Computed values

According to DFT (r2SCAN), GaCuSc2 (P4/mmm) has a ΔHf of -0.48 eV atom⁻¹.

According to DFT (r2SCAN), BeHg2SrS4 (I-42m) has a crystal density of 5.89 g/cc and a crystal binding energy relative to isolated atoms of 3.24 eV atom⁻¹.

When W0.5Mo0.5S2 (alloy, P63/mmc) is measured, the band gap is 1.4 eV (photoluminescence at ambient conditions). According to HSE06+D3, ordered W0.5Mo0.5S2 (P-6m2) has a calculated E_gap of 1.24 eV.

At the linear response in PBEsol level, Hg3Os (Pm-3m) shows an electron-phonon coupling constant λ of 0.16.

As measured, MnS (P63mc) has an ordered moment of 5 μB (wurtzite, for Mn). According to DFT (r2SCAN), gamma-manganese sulfide (P6_3mc) has a maximum magnetic moment on an individual atom of 4.14 Bohr magnetons, a saturation magnetisation μ_0M_s of 0.00 T and an energy change from FM to the most stable non-FM ordering of -174 meV per magnetic atom.

According to DFT (r2SCAN), In2PO2N (Cmc2_1) has a crystal density of 5.07 g/cc and a crystal binding energy relative to isolated atoms of 4.31 eV atom⁻¹.

According to r2SCAN, averaged at 300 K, strontium orthostannate (Cmce) has an average hole effective mass of 5.64 m_e.

According to hybrid DFT (HSE06), CoGaO3 (R3c) has a calculated E_gap of 3.53 eV.

At the r2SCAN+rVV10 level, germanium telluride (Pnma) shows a net magnetic moment μ of 0.00 μ_B/atom.

At the DFT-PBE level, Li2Zn3Si (P63/mmc) shows a net magnetic moment μ of 0.00 μ_B/atom.

At the vdW-DF3-opt2 level, LuSeS (P4/nmm) shows a volume of 20.2 Å^3/atom.

According to DFT (r2SCAN), PdK2C2 (P-3m1) has a static relative permittivity of 9.9.